Computed values

Q: What does r2SCAN+rVV10 give for Cu<sub>5</sub>Se<sub>3</sub> (No. 4)?
A: The formation enthalpy is -0.15 eV/atom.

Q: What does optB86b-vdW give for SbI5Cl4 (P1)?
A: The magnetization M is 0.00 μ_B/atom.

Task: estimate the HSE result for copper oxysulfate (Cu<sub>2</sub>O(SO<sub>4</sub>)) (No. 15).
Answer: average volume per atom 10.9 Å³ per atom
As measured, Cu2O(SO4) (C2/m) has a volume of 11.94 Å³/atom (diffraction).

Q: What does r2SCAN+rVV10 give for AgHgCl<sub>4</sub> (No. 14)?
A: The formation enthalpy is -0.68 eV/atom.

Q: What does r²SCAN give for Mn<sub>3</sub>Al<sub>2</sub>C (No. 213)?
A: The density ρ is 5.46 g/cm³, the cohesive energy of the solid is 4.27 eV/atom and the electronic density of states at the Fermi level N(E<sub>F</sub>) is 0.249 per eV per atom.

Task: estimate the r²SCAN result for Zr<sub>7</sub>C<sub>2</sub> (No. 194).
Answer: formation enthalpy -0.45 eV/atom

Q: What does r2SCAN+rVV10 give for Cd<sub>4</sub>AlPTe<sub>4</sub> (No. 4)?
A: The density ρ is 5.44 g/cm³, the decomposition energy (negative if stable) is 63 meV/atom and the cohesive energy of the solid is 2.76 eV/atom.

Task: estimate the r²SCAN result for the (210) facet of CsAuSn<sub>2</sub> (No. 227).
Answer: surface formation energy 0.34 J m-2